Within HSE06@PBE, the YAl$_{3}$N$_{4}$ (010) surface [Cm, #8] (6.6 Å thick film) is found to have a calculated band gap of 3.1 eV.

the GaAl$_{2}$AsSb$_{2}$ (010) surface [Imm2, #44] (19.1 Å thick film) was studied in rSCAN, where its calculated band gap equals 0.7 eV.

Within HSEsol, AlCu$_{2}$InO$_{4}$ [P$\bar{3}$m1, #164] is found to have a calculated band gap of 1.9 eV.

SnSi$_{3}$C$_{4}$ [P$\bar{4}$3m, #215] was studied in PBEsol, where its calculated band gap equals 1.7 eV.

Measurements on InN (F-43m) find a band gap of 0.61 eV (zincblende, direct). zinc-blende indium mononitride was studied in HSEsol, where its calculated band gap equals 0.4 eV.

As measured, GaAl2N3 (alloy, P63mc) has a band gap of 4.87 eV (film, optical transmittance and reflectance). Within PBEsol, the (010) surface of GaAl2N3 [Imm2] (14.1 Å film) is found to have a calculated band gap of 2.3 eV.

A film, in (10$\bar{1}$0) orientation, of niobium(III) nitride (NbN) (≈10 Å thick, Nb → Ta substitution at the outermost Nb sites) was studied in PBEsol, where its calculated band gap equals 0.0 eV.

Within HSE06, the GaAlN$_{2}$ (11$\bar{2}$0) surface [R$\bar{3}$m, #166] (4.4 Å thick film) (remark: doubtful: the step to a band edge, which was taken from another method's bands, may not hold here) is found to have a calculated band gap of 0.0 eV.

In the lab, bulk Ta2N (hexagonal, P63/mmc) shows a band gap of 0 eV (metallic, no gap). A (10$\bar{1}$0)-oriented surface of tantalum heminitride (Ta$_{2}$N) [P$\bar{3}$m1, #164] (13.4 Å thick film) was studied in LDA, where its calculated band gap equals 0.0 eV.

Within revPBE, the (10-10) surface of Ta2TiC3 [P-3m1] (10.9 Å film) is found to have a calculated band gap of 0.0 eV.

Within PBE, the La$_{3}$LuO$_{6}$ (010) surface [Cm, #8] (7.7 Å thick film) is found to have a calculated band gap of 2.8 eV.

Measurements on Sb4S3Se3 (alloy, Pnma) find a band gap of 1.33 eV (nanostructure, optical absorption). A free-standing 2D crystal of Sb$_{4}$S$_{3}$Se$_{3}$ [P2/m, #10] (1 monolayer) was studied in LDA, where its calculated band gap equals 0.5 eV.

Experiment gives SnO (P4/nmm) an optical gap of 4.2 eV (nanostructure, 1 layer, electron energy-loss onset). Within PBE+D3(BJ), a free-standing 2D crystal of tin(II) oxide (SnO) [Pmn2$_{1}$, #31] (1 monolayer) is found to have a calculated band gap of 2.5 eV.

Within PW91+SOC, Al2AsP [P-4m2] is found to have a calculated band gap of 1.2 eV.

The (11-20) surface of PTaC2 [R3m] (15.2 Å film) was studied in r2SCAN+SOC, where its calculated band gap equals 0.0 eV.

Within PBE, the (11-20) surface of InBNAs [R3m] (3.5 Å film) is found to have a calculated band gap of 1.7 eV.